Calculated properties

At the SCAN level, BeZnS2 (P-4m2) (-2.4% uniaxial strain along [001]) shows a volume of 16.7 Å³ per atom. According to revPBE, AlN3Sc2 (I4/mmm) ([001] axis strained uniaxially by +4.5%) has a calculated band gap of 0.45 eV. At the PBE level, CuO3Sr2 (Immm) (remark: doubtful: it includes the strain energy of another functional's geometry) shows an energy of formation of -2.06 eV per atom. According to PBEsol, D022 Al3Ta (P = 3 GPa) (remark: doubtful) has a resistivity from phonons at 300 K (in the basal plane) of 22.39 μΩ cm, a resistivity from phonons at 300 K (along c) of 21.03 μΩ cm, an electron-phonon coupling constant λ of 0.110 and an electrons' mean free path at 300 K of 32.90 nm. Measurements on Al3Ta (I4/mmm) at ambient pressure find a resistivity of 141.9 μΩ cm. According to r2SCAN, AlRu2Ta (P4/mmm) has a density of 11.70 g/cm³, a mean distance to the nearest neighbour of 2.657 Å, a lattice constant a of 3.099 Å, a lattice constant c of 6.060 Å and a mean distance from the Al site to its 12 nearest neighbours of 2.788 Å. According to GW (G₀W₀@PBE), SrAlSiH (P3m1) (-2.25% biaxial strain in the (0001) plane) has a calculated smallest direct gap of 1.814 eV. According to PBEsol, BeSeTeZn (R3m) (ε_biax = -2% in the (0001) plane) has a bulk modulus of 71 GPa. At the PET-OMAD-S (machine-learned potential) level, N2TaW (P3m1) shows an energy of formation of -0.53 eV per atom. According to r2SCAN, ordered Zr0.5Ti0.5N (P4/mmm) (1/1 SL) has a resistivity from phonons at 300 K (in the basal plane) of 28.25 μΩ cm, a resistivity from phonons at 300 K (along c) of 22.41 μΩ cm, an electron-phonon coupling constant λ of 1.092 and an electrons' mean free path at 300 K of 2.685 nm. According to PBEsol, Pt has a lattice constant a of 3.918 Å, a density of 21.54 g/cm³, a mean distance to the nearest neighbour of 2.770 Å, a shortest distance from Pt to its first shell of neighbours of 2.770 Å and a longest distance from Pt to its first shell of neighbours of 2.770 Å. In experiments on it, a = 3.92 Å (cubic) and the density is 21.45 g/cm³ (native platinum). According to r2SCAN, C2TaTi (P4/mmm) has a resistivity at 300 K of 15.3 μΩ cm. According to PBE+D3, antifluorite Li2Se (P = 3 GPa) has a calculated smallest direct gap of 3.882 eV. According to PBEsol, RuTa2W (P4/mmm) has a lattice constant a of 3.174 Å, a lattice constant c of 6.354 Å, a density of 16.78 g/cm³ and a mean distance to the nearest neighbour of 2.748 Å. According to PET-MAD-S 1.6 (machine-learned potential), CSTi2 (P6_3/mmc) has a volume of 12.5 Å³ per atom. Experiment gives it a volume of 12.49 Å³/atom (diffraction). At the PET-OMAD-S (machine-learned potential) level, ordered AgAl0.5Ga0.5Te2 (I-4) shows a volume of 30.0 Å³ per atom. According to GFN1-xTB (tight binding), zinc-blende InP (F-43m) (-1% biaxial strain in the (111) plane) has a volume of 26.3 Å³ per atom. Experiment gives unstrained InP (F-43m) a volume of 25.27 Å³/atom (diffraction). According to PBEsol, 3C-SiC (F-43m) has an energy relative to the P63mc (form 1) structure of 1.09 meV/atom. At the PBE0 level, CdTe (P = 6 GPa) shows a calculated band gap of 2.60 eV. Experiment gives CdTe (F-43m) at ambient pressure a band gap of 1.56 eV (0 K). According to PBEsol, MgS2TeZn2 (P3m1) has an elastic Debye temperature of 281.9 K. At the LDA level, H3IK4 (Pm-3m) shows a volume of 29.7 Å³ per atom. According to PBE, AlB2-type B2Y (-3.6% equibiaxial strain in (0001), other strain components zero) has a density of states within about 0.2 eV of the Fermi level of 0.356 states/eV per atom, a mean Fermi velocity of 5.883 10⁵ m/s, a Drude plasma energy (mean over directions) of 5.554 eV, a Drude plasma energy (in the basal plane) of 5.868 eV, a Drude plasma energy (along c) of 4.866 eV and a resistivity times mean free path, ρλ (mean over directions) of 10.19 10⁻¹⁶ Ω m². According to GW (G₀W₀@PBE), AsLi3 (P6_3/mmc) has a calculated smallest direct gap of 2.687 eV. According to PBEsol, Mg3Sb2 (P-3m1) ([11-20] axis strained uniaxially by +1%) has a volume of 25.9 Å³ per atom. When unstrained Mg3Sb2 (P-3m1) is measured, the volume is 26.18 Å³/atom (diffraction). At the r2SCAN level, ordered Sc0.5In0.5N (P4/nmm) shows a hole mass (harmonic mean over directions) of 0.509 m_e.